Computed values

crystal  space group  case  functional  remark  result  measured
Heusler FeCo2Ge  Fm-3m  Cd substituting for Co, 1 in 16  r2SCAN meta-GGA  -  electronic DOS in a window of about ±0.4 eV centered on the Fermi energy 0.313 states/eV per atom; spin polarization P close to the Fermi level -5.33 %; net magnetic moment of the simulation cell (spin only) 47 μ_B; largest atomic spin magnetic moment 3.173 μ_B  -
cesium tin antimonide CsSnSb  C2/m, monoclinic  (010) facet, 8.9 Å thick film  HSE06 hybrid DFT  -  calculated smallest direct gap 0.855 eV  -
MnV2O4  I41/amd  -  GGA-PBEsol  not the ground state  electronic DOS in a window of about ±0.4 eV centered on the Fermi energy 0.808 states/eV per atom; spin polarization P close to the Fermi level 66.07 %; largest atomic spin magnetic moment 3.938 μ_B  MnV2O4 (Fd-3m): ordered moment 4.2 μB (for Mn, roughly, at 5 K, by neutron diffraction, on a powder)
L12 Ni₃Ge  -  substitutional Rh impurity at the Ge site, 1 out of 8  r2SCAN meta-GGA  -  substitution energy 2.03 eV  -
tetragonal VIr  -  substitutional W impurity at the vanadium site, 1 out of 16  AM05  -  electronic DOS in a window of about ±0.4 eV centered on the Fermi energy 1.042 states/eV per atom  -
Cd₂HgSSe₂(112̄0) surface  P3m1, trigonal  10.6 Å thick film  HISS  -  calculated smallest direct gap 2.084 eV  -
HfTaS₂Se₂  Cm, monoclinic  -  r2SCAN+D3(BJ)  -  a-axis lattice constant 13.67 Å; lattice constant b 3.545 Å; lattice parameter c 12.30 Å  -
Sc8PdCu2  C2/m  neutral Cu-on-Sc antisite (site 1 of 4), 33-atom cell  GGA-PBEsol  -  electronic DOS in a window of about ±0.4 eV centered on the Fermi energy 0.971 states/eV per atom  -
Ta-Nb-W-Ru compound Ta₂NbWRu₂  Cmmm, orthorhombic  -  GGA-PBEsol  -  bulk modulus B_0 267 GPa  -
monoclinic digallium trisulfide  Cc, monoclinic  substitutional Hf impurity at the Ga site (site 2 of 2), 1 out of 12  DD-r2SCANH  -  calculated maximum bandgap in the neighbourhood of the Fermi energy 1.941 eV; calculated highest occupied to lowest unoccupied eigenvalue gap 1.168 eV; net magnetic moment of the simulation cell (spin only) 1 μ_B; largest atomic spin magnetic moment 0.320 μ_B  undoped Ga2S3 (Cc): band gap 3.2 eV
V-Mo compound V₃Mo₂  R3̄m, rhombohedral  -  HSE06 hybrid DFT  -  calculated electronic band gap 0.00 eV  -
Sc-Ni-Ag compound Sc₂NiAg  P4/mmm, tetragonal  (110) facet, 4.5 Å thick film  GGA-PBEsol  -  WF 3.33 eV  -